First-principles data

PBEsol predicts that Ta3V (P2/m, no. 10) (+1.6% biaxial strain in the (001) plane) has a maximum first-shell bond length around tantalum of 3.306 angstrom and an ε_zz (z normal to the (001) plane) of -1.903 %.
PBE gives RbKH2 (P4/mmm, no. 123) an E_f of -0.18 eV per atom.
PBEsol gives TiZn2 (Fd-3m, no. 227) (started as R32) a D_calc of 6.832 g cm⁻³, a mean nearest-neighbor separation of 2.628 angstrom, a unit-cell edge length a of 7.029 angstrom and a shortest interatomic distance involving Zn of 2.485 angstrom.
r2SCAN+D3(BJ) gives demicheleite-(I) (BiSI) (-1.5% uniaxial strain along [100]) a unit-cell edge length a of 8.475 angstrom, a lattice parameter b of 4.178 angstrom, a c-axis length of 10.45 angstrom, a D_calc of 6.605 g cm⁻³, a mean nearest-neighbor separation of 2.801 angstrom and a shortest bond length from S to its first coordination sphere of 2.595 angstrom. When BiSI (Pnma) is measured, a = 8.516, b = 4.176, c = 10.264 Å (powder, 300 K, synchrotron XRD, on the paper's own axes). When unstrained BiSI (Pnma) is measured, the density is 6.87 g/cm³ (298 K, X-ray).
LDA predicts that BaCaF4 (P4/mmm, no. 123) has an electron effective mass of 0.61 mₑ.
PBE gives VTaSe4 (Cmmm) (-1.5% uniaxial strain along [001]) a DOS within ~0.2 eV of E_F of 0.684 states/eV per atom, a DOS spin polarization near E_F of 69.77 %, a largest local magnetic moment (spin contribution) of 1.532 μB, an elastic strain energy of 0.904 meV/atom and a uniaxial tensile stress (negative in compression) of -0.899 GPa.
PBE gives LiAg3Ir2O6 (C2/m, no. 12) (-3% uniaxial strain along [010]) a total magnetic moment per atom of 0.17 μ_B/atom.
AM05 gives body-centered cubic Nb a DOS within ~0.2 eV of E_F of 1.468 states/eV per atom and an average band velocity magnitude at E_F of 5.784 10⁵ m/s.
SevenNet-l3i5 (machine-learned potential) predicts that LiPtGa2 (Fm-3m, no. 225) (remark: without LO-TO splitting) has a highest optical phonon frequency at Γ of 317 cm-1.
PBE predicts that TaV3Pd2C (Fd-3m) has a total magnetic moment per atom of 0.00 μ_B/atom.
PBE+U gives huntite-type DyFe3B4O12 (R32, no. 155) a unit-cell edge length a of 9.623 angstrom and a c-axis length of 7.655 angstrom. In the lab, DyFe3B4O12 (R32) shows a = 9.543, c = 7.559 Å (293 K, diffraction structure refinement in R32).
PBEsol predicts that LaYCr2O6 (R3) (+2% uniaxial strain along [0001]) has a largest local magnetic moment (spin contribution) of 2.421 μB.
PBE predicts that IrPtNi2Si4 (Pm, no. 6) (+2% biaxial strain in the (100) plane) has a unit-cell edge length a of 5.248 angstrom, a lattice parameter b of 3.564 angstrom, a c-axis length of 5.992 angstrom, a D_calc of 9.141 g cm⁻³, a mean nearest-neighbor separation of 2.382 angstrom and a shortest bond length from Ir to its first coordination sphere of 2.353 angstrom.
PET-MAD-S 1.6 (machine-learned potential) predicts that NaAg3I4 (P-43m) (+0.75% biaxial strain in the (001) plane) has an elastic strain energy of 0.140 meV/atom and a half-trace of the in-plane stress tensor (compression negative) of 0.068 GPa.
SevenNet-0 (machine-learned potential) gives ScAl3O6 (R3, no. 146) a V/N of 9.5 A^3/atom.
PBEsol gives Cd5S3Se2 (Cm, no. 8) a mean distance d_avg of the 4 nearest atoms from the Cd site of 2.567 angstrom.